At the PBEsol level, Pt2Ni5 (space group C2/m, monoclinic) shows a calculated VBM–CBM gap of 0.00 eV.

According to r2SCAN, TiTa8 (space group I4/mmm, tetragonal) has a DOS near EF (about ±0.2 eV) of 1.469 states/eV per atom.

According to vdW-DF3-opt1, Sc substituting for In (site 2 of 2) in CdIn2Se4 (cadmium indium selenide) (space group Fmm2, orthorhombic) (1 of 8 replaced) (remark: doubtful: it includes the strain energy of another functional's geometry) has a substitutional energy of -2.11 eV.

According to HISS, Sn2Pt3SSe9 (space group P3m1) has a calculated E_LUMO − E_HOMO of 0.159 eV.

According to LDA, LaAs2 (space group P21/c) has a V/N of 23.9 Å3/atom. Measurements on LaAs2 (Cc) find a volume of 24.90 Å³/atom (295 K, diffraction).

At the WC level, WRhNi2 (space group P4/mmm, tetragonal) shows a DOS near EF (about ±0.4 eV) of 1.076 states/eV per atom.

At the r2SCAN level, H substituting for O (3-fold site) in M-type LuTaO4 (space group C2/c) (6.25% H) shows a lattice constant a of 6.854 Å, a b of 10.81 Å, a cell parameter along the c axis of 5.044 Å, an avg. dopant–NN distance of 1.873 Å and an atomic volume change ΔΩ/Ω0 of -0.583 %.

According to SG4, the (010) surface of Ta10Nb3 (space group P-1) (5.4 Å film) (remark: doubtful: it includes the strain energy of another functional's geometry) has a γ_surf of 3.12 J/m².

According to OFR2, O substituting for C (next to 1 Al) in Y3AlC3 (space group Pmma) (1 in 12) (remark: doubtful: it includes the strain energy of another functional's geometry) has a substitutional energy of -4.31 eV.

According to LDA, the (001) face of Sc6Rh5Ge (space group Immm, orthorhombic) (slab thickness = 6.8 Å) (remark: doubtful: it includes the strain energy of another functional's geometry) has a γ_surf of 1.93 J/m².

At the rev-vdW-DF2 level, Ca3RhCu (space group Pmmn, orthorhombic) shows a calculated VBM–CBM gap of 0.00 eV.

At the LDA level, LaZnSi (space group P63/mmc, hexagonal) shows a DOS near EF (about ±0.4 eV) of 0.593 states/eV per atom.

According to bond-order (force field), Cd5SeTe4 (space group Imm2, orthorhombic) has a V/N of 32.6 Å3/atom.

According to r2SCAN+D3(BJ)-ATM, a neutral Ta-on-Na antisite in NaSr3TaO6 (space group R-3c, rhombohedral) (44 atoms per supercell) has a net spin magnetic moment per cell of 2 Bohr magnetons and a max. atomic spin moment ms of 0.795 Bohr magnetons.

At the r2SCAN+D3(BJ) level, a two-dimensional (2D) nanosheet of In7GaSe8 (space group Cm, monoclinic) (number of layers: 1) shows a conduction-band effective mass of 0.20 mₑ.

At the r2SCAN level, the (110) face of CaMgAgGa (space group F-43m, cubic) (slab thickness = 9.8 Å) shows an average nearest-neighbour interatomic distance of 2.861 Å, a film thickness measured between the outermost atomic centers of 8.689 Å and a shortest interatomic contact of 2.779 Å.

According to PET-MAD-S 1.6 (machine-learned potential), the (100) face of Zr2Ta2WC5 (space group C2/m, monoclinic) (slab thickness = 18.4 Å) has a γ_surf of 3.49 J/m².

According to r2SCAN, Ba2SrCaS4 (space group P2/m, monoclinic) has a directionally averaged hole effective mass (harmonic mean) of 0.643 mₑ.

According to r2SCAN, Zr substituting for Ta in TaPt2Pd (space group Pmmn, orthorhombic) (1 of 8 replaced) has a DOS near EF (about ±0.4 eV) of 0.435 states/eV per atom.

At the r2SCAN level, Fe substituting for Ge (site 3 of 3) in calcium metagermanate wollastonite (space group P-1, triclinic) (1 of 6 replaced) shows a net spin magnetic moment per cell of 4 Bohr magnetons and a max. atomic spin moment ms of 2.987 Bohr magnetons.

According to PBEsol, the (110) face of Mg2Sc2Cu (space group I4/mmm, tetragonal) (slab thickness = 9.2 Å) has a γ_surf of 1.13 J/m².

According to rVV10, a two-dimensional (2D) nanosheet of In5GaSe3S3 (space group Cm, monoclinic) (number of layers: 1) has a conduction-band effective mass of 0.20 mₑ.

According to MACE-MPA-0 (machine-learned potential), the (100) face of TiPd3 (space group I4/mmm, tetragonal) (slab thickness = 7.7 Å) has a γ_surf of 1.74 J/m².

At the SCAN+rVV10 level, a neutral Fe vacancy defect (12-fold site) in Fe7GaN2 (space group Fm-3m, cubic) (40 atoms per supercell) shows a DOS near EF (about ±0.4 eV) of 0.677 states/eV per atom, a spin polarization near the Fermi level of -67.42 % and a max. atomic spin moment ms of 3.080 Bohr magnetons.